Computed values

DFT-r2SCAN predicts that In2BP3 (space group I-4m2) (uniaxially strained by +1.5% along [001]) has an a-axis lattice constant of 3.752 Å, a c of 17.48 Å, a D_calc of 4.501 g/cm^3, an average nearest-neighbor distance of 2.321 Å, a minimum first-shell distance around P of 2.151 Å and a longest P–neighbour distance in the first coordination sphere of 2.491 Å.
DFT-r2SCAN predicts that A15 Mo3Ge (space group Pm-3n) has an a-axis lattice constant of 4.933 Å, a D_calc of 9.976 g/cm^3, an average nearest-neighbor distance of 2.539 Å and an avg. distance from Ge to its 12 NNs of 2.757 Å. Experiment gives it a = 4.933 Å (A15) and a density of 9.7 g/cm³ (cubic).
DFT-r2SCAN gives orthorhombic barium indate (+2% biaxial strain parallel to (001)) an a-axis lattice constant of 17.04 Å, a lattice constant b of 6.258 Å, a c of 5.887 Å, a D_calc of 6.181 g/cm^3, an average nearest-neighbor distance of 2.230 Å and a minimum first-shell distance around In of 2.063 Å. In the lab, Ba2In2O5 (Ima2) shows a = 16.754, b = 6.105, c = 5.973 Å (diffraction, on the paper's own axes).
DFT-r2SCAN gives SrNiSeO6 (space group P312) an a-axis lattice constant of 4.838 Å, a c of 5.443 Å, a D_calc of 4.835 g/cm^3, an average nearest-neighbor distance of 1.882 Å, a minimum first-shell distance around Ni of 1.860 Å and a longest Ni–neighbour distance in the first coordination sphere of 1.860 Å.
DFT-HSE06 gives Sr2TaNO3 (space group Cmcm) an a-axis lattice constant of 12.45 Å, a lattice constant b of 5.780 Å, a c of 5.720 Å, a D_calc of 6.748 g/cm^3 and an average nearest-neighbor distance of 2.136 Å.
DFT-PBEsol gives intermetallic Cr2FeAl (space group Pmmm) (remark: doubtful) an a-axis lattice constant of 2.895 Å, a lattice constant b of 3.873 Å, a c of 4.104 Å, a D_calc of 6.742 g/cm^3, an average nearest-neighbor distance of 2.418 Å and an avg. distance from Cr to its 14 NNs of 2.628 Å.
DFT-r2SCAN gives Zn3TeS2 (space group I212121) (+2% biaxial strain parallel to (001)) an a-axis lattice constant of 4.081 Å, a lattice constant b of 6.858 Å, a c of 17.80 Å, a D_calc of 5.173 g/cm^3, an average nearest-neighbor distance of 2.453 Å and a minimum first-shell distance around Zn of 2.400 Å.
DFT-r2SCAN predicts that In5AlAs3Bi3 (space group P3m1) has an a-axis lattice constant of 4.498 Å, a c of 22.10 Å, a D_calc of 6.228 g/cm^3, an average nearest-neighbor distance of 2.674 Å, a minimum first-shell distance around In of 2.642 Å and a longest In–neighbour distance in the first coordination sphere of 2.918 Å.
DFT-r2SCAN gives YSi2TaO8 (space group I-4m2) an a-axis lattice constant of 6.671 Å, a c of 5.938 Å, a D_calc of 5.707 g/cm^3 and an average nearest-neighbor distance of 1.715 Å.
DFT-r2SCAN gives the copper zirconium sulfide Cu4ZrS4 (space group I-42m) an a-axis lattice constant of 5.545 Å, a c of 10.74 Å, a D_calc of 4.763 g/cm^3 and an average nearest-neighbor distance of 2.323 Å.
DFT-r2SCAN gives AlB2N3 (space group P3m1) (at 1.5 GPa) an a-axis lattice constant of 2.747 Å, a c of 6.753 Å, a D_calc of 3.409 g/cm^3, an average nearest-neighbor distance of 1.590 Å, a minimum first-shell distance around B of 1.520 Å and a longest B–neighbour distance in the first coordination sphere of 1.673 Å.
DFT-r2SCAN predicts that silver aluminium sulfide (AgAlS2) (space group R-3m) has an a-axis lattice constant of 3.529 Å, a c of 21.86 Å, a D_calc of 4.203 g/cm^3 and an average nearest-neighbor distance of 2.372 Å. In the lab, AgAlS2 (chalcopyrite, I-42d) shows a density of 3.94 g/cm³.
r2SCAN+D3(BJ) predicts that Hf2Zr2Se7Te (space group Pm) has an a-axis lattice constant of 6.568 Å, a lattice constant b of 3.797 Å, a c of 12.60 Å, a D_calc of 6.445 g/cm^3, an average nearest-neighbor distance of 2.688 Å and an interaxial angle β in the conventional cell of 90.13 °.
DFT-r2SCAN predicts that SiGe (space group Imm2) (at 1.5 GPa) has an a-axis lattice constant of 3.898 Å, a lattice constant b of 6.731 Å, a c of 6.741 Å, a D_calc of 3.782 g/cm^3, an average nearest-neighbor distance of 2.364 Å and a minimum first-shell distance around Si of 2.357 Å.
DFT-HSE06 gives the barium ruthenium aluminum oxide Ba2RuAlO6 (space group Fm-3m) (remark: not the ground state) an a-axis lattice constant of 7.866 Å, a D_calc of 6.806 g/cm^3, an average nearest-neighbor distance of 2.129 Å, a minimum first-shell distance around Ba of 2.781 Å and a longest Ba–neighbour distance in the first coordination sphere of 2.781 Å.
DFT-r2SCAN predicts that BaMg2SbBi (space group Cm) has an a-axis lattice constant of 8.372 Å, a lattice constant b of 4.840 Å, a c of 8.247 Å, a D_calc of 5.135 g/cm^3, an average nearest-neighbor distance of 3.042 Å and an avg. distance from Ba to its 6 NNs of 3.558 Å.